LiUO2(AsO4)·4H2O (P4/n): theory against experiment

Volume. Calculations give 10.54 Å³/atom with r2SCAN+rVV10 and 10.65 Å³/atom with r2SCAN+D4. Experiment gives 11.02 Å³/atom (diffraction).